According to GW (G₀W₀@HSE06), SbP3Se6 (P21/m) has a computed E_g (direct) of 0.881 eV.
At the r²SCAN0 level, titanite-type CaGe₂O₅ (C2/c, #15) shows a computed E_g (direct) of 5.743 eV.
According to sX-LDA, Sc4SeSTe4 (Pm) has a computed E_g (direct) of 1.247 eV.
According to LDA, cubic CH₄ (methane) (I4̄3m, #217) has a computed E_g (direct) of 7.633 eV.
At the HSE06+D3(BJ) level, monoclinic Br₂GaI (C2/m, #12) (under 4 GPa pressure) shows a computed E_g (direct) of 3.816 eV.
According to PBEsol, monoclinic ordered RbAlSe₁.₅S₀.₅ (Pm, #6) has a computed E_g (direct) of 2.860 eV.
At the HSE06 level, rhombohedral As₇BGa₆ (R3m, #160) shows a computed E_g (direct) of 0.645 eV.
At the GW (G₀W₀@HSE06) level, cubic ordered Hg₀.₇₅Cd₀.₂₅S (P4̄3m, #215) shows a computed E_g (direct) of 0.704 eV and a median optical transition energy E_med of 4.375 eV.
According to HSE06+D3, Sc2H2FBr3 (P3m1) (+6.75% shear strain between [11-20] and [0001]) has a computed E_g (direct) of 4.098 eV, an elastic strain energy of 0.930 meV atom⁻¹ and a shear stress σ_s of 0.194 GPa.
At the r²SCAN0 level, rhombohedral GaInS₃ (R3m, #160) shows a computed E_g (direct) of 2.511 eV. As measured, GaInS3 (P61) has a band gap of 2.73 eV (imaging spectroscopic ellipsometry).
At the HSE06 level, monoclinic BiC₂O₃ (C2/m, #12) shows a computed E_g (direct) of 3.777 eV.
According to HSE06+D3(BJ), C16H22Br6F2N2Sn (P-1) (remark: doubtful: the cell isn't fully relaxed) has a computed E_g (direct) of 3.285 eV, a G_VRH of 3.47 GPa, a VRH-averaged elastic modulus E of 9.38 GPa and a ν (Hill average) of 0.350. In the lab, it shows an optical gap of 2.58 eV.